Calculated properties

Formula  Space group  Case  Functional  Remark  Result  measured
CaYPt2  P4/mmm  +1.5% uniaxial strain along [001], other dimensions held  GGA-PBEsol  doubtful  average Fermi velocity 6.724 10⁵ m/s  -
Zr2Au3Ag  P4mm, No. 99  -  GGA-PBEsol  -  E_form -0.5 eV/atom  -
YLu2F3Br6  C2/m  -  DFT-LDA  -  theoretical VBM–CBM gap 3.4 eV  -
RbAgInF6  C2, No. 5  -  HSE  -  wavenumber of the lowest-lying optical phonon at the Brillouin zone centre (negative if imaginary) 63.65 cm-1  -
TaWMo3  I4mm, No. 107  -  r²SCAN  -  theoretical VBM–CBM gap 0.0 eV  -
ThSe2Cl2  C2/m  +1.5% biaxial strain in the (001) plane  r²SCAN+D3(BJ)  -  cell volume per atom 30 Å³ per atom  -
SnMo2S5Se  Cm, No. 8  -1% equibiaxial strain in (001)  r²SCAN+rVV10  -  maximum first-shell Mo–neighbour separation r_max 2.791 angstrom; perpendicular strain ε⊥ along the (001) normal 0.684 %  -
Zr6CN5  P4/mmm, No. 123  -  r²SCAN  -  a-axis length 3.256 angstrom; lattice constant c 13.84 angstrom; mass per unit volume 7.122 g/cm^3; mean nearest-neighbour distance 2.288 angstrom  -
BaSnN2  I-42d, No. 122  -  PET-OMAD-S (machine-learned potential)  -  wavenumber of the lowest-lying optical phonon at the Brillouin zone centre (negative if imaginary) 97.47 cm-1  -
SnZrPb2O7  C2, No. 5  -  MACE-MPA-0 (machine-learned potential)  without LO-TO splitting  top zone-centre optical mode 608 cm-1  -
BaSrO4  Cmmm, No. 65  +0.5% equibiaxial strain in (100)  DFT-LDA  -  E(ε) − E(0) 0.455 meV per atom; avg. in-plane stress (+ = tension) 0.995 GPa  -
Ti2ZrC  C2/m  -  revTPSS  doubtful  average Fermi velocity 2.259 10⁵ m/s  -
Pb4CGe3  P-4m2, No. 115  -3% equibiaxial strain in (001)  rev-vdW-DF2  -  cell volume per atom 29 Å³ per atom  -
CsBaCO3F  P-6m2, No. 187  -  r²SCAN  doubtful: two programs disagree under PBEsol  harmonic mean of the directional hole effective masses 4.862 mₑ  -
Ga3AlP3As  Pmm2, No. 25  -  r²SCAN  -  cell volume per atom 21 Å³ per atom  -
RbAuSeS2  C2/c  -  r²SCAN  -  wavenumber of the lowest-lying optical phonon at the Brillouin zone centre (negative if imaginary) 15.69 cm-1; mean clamped-ion dielectric constant 5.043; long-wavelength index of refraction (isotropic average) 2.246  -
Cu4TaNb3O12  C2, No. 5  -  GGA-PBEsol  doubtful  mean clamped-ion dielectric constant 6.109; long-wavelength index of refraction (isotropic average) 2.471  -
MgPtPd2  P4/mmm  -  optPBE-vdW  without LO-TO splitting  top zone-centre optical mode 248 cm-1  -
YCo2SiP  I4mm, No. 107  -  r²SCAN+rVV10  -  density of states within about 0.2 eV of the Fermi energy 0.420 states/eV per atom; spin polarization around the Fermi energy 17.54 %; maximum local spin moment 0.719 μ_B  -
PbCdSe2  R-3m  -1% uniaxial strain along [0001]  r²SCAN  -  E(ε) − E(0) 0.511 meV per atom; uniaxial stress (tension positive) -0.572 GPa  -
Ba4SiP  P4/mmm  -  HSE  -  theoretical VBM–CBM gap 0.0 eV  -
TlSe-type InGaTe2  -  +2% equibiaxial strain in (110)  PET-MAD-S 1.6 (machine-learned potential)  -  E(ε) − E(0) 3.462 meV per atom; avg. in-plane stress (+ = tension) 0.883 GPa  -
Sr2F2ClBr  P4mm, No. 99  -  r²SCAN  -  wavenumber of the lowest-lying optical phonon at the Brillouin zone centre (negative if imaginary) 95.27 cm-1; average lattice thermal conductivity at room temperature 2.300 W m⁻¹ K⁻¹; κph(300 K) perpendicular to the c axis 2.763 W m⁻¹ K⁻¹; lattice thermal conductivity parallel to c (300 K) 1.375 W m⁻¹ K⁻¹; isotopically pure lattice thermal conductivity κ_pure at room temperature, averaged over x, y and z 2.312 W m⁻¹ K⁻¹  -
Rb4KH5  R-3m, No. 166  -2% equibiaxial strain in (0001)  PET-OMat-S (machine-learned potential)  -  E(ε) − E(0) 1.765 meV per atom; avg. in-plane stress (+ = tension) -0.547 GPa  -
CsAu3Se2  P-3m1  -  GGA-PBEsol  -  cell volume per atom 30 Å³ per atom  volume = 29.64 Å³/atom (diffraction)
CaPd2P2  P4/mmm  -  r²SCAN-L  -  theoretical VBM–CBM gap 0.0 eV  CaPd2P2 (ThCr2Si2 type, I4/mmm): band gap = 0 eV (a metal, no gap)
Cd8Al  I4/mmm, No. 139  -  HSE03  -  cell volume per atom 22 Å³ per atom  -
Cu2CdSiSSe3  Cm  -  GGA-PBEsol  without LO-TO splitting  top zone-centre optical mode 455 cm-1  -
2H-silver aluminium oxide  -  -  WC  -  theoretical VBM–CBM gap 1.5 eV  AgAlO2 (Pna21): band gap = 2.95 eV (powder)
Si7C  Pm, No. 6  -  HSE12s  -  cell volume per atom 17 Å³ per atom  -
Mg2HgTe3  Cc, No. 9  -  HSE  -  E_form -0.8 eV/atom  -
BaCu2GeS4  P3121, No. 152  external pressure of 2 GPa  GGA-PBEsol  doubtful  static dielectric constant κ 11  -